Crystal	Space group	System	Functional	Atomic volume [A^3/atom]	lab value
ordered VTa₀.₅Nb₀.₅O₄	Immm, no. 71	ε_[001] = -0.8%, uniaxial	DFT (PBE)	11.2	-
NaCl-type indium monotelluride	-	-	MACE-MPA-0 (machine-learned potential)	31.2	volume = 29.22 Å³/atom (diffraction)